CsMnSb (P4/nmm): calculated and measured properties

Lattice constant c: calculated: GGA-PBEsol 9.096 Å | measured: 8.891 Å (powder, 10 K, neutron diffraction)
Lattice constant a: calculated: GGA-PBEsol 4.576 Å | measured: 4.762 Å (powder, 10 K, neutron diffraction)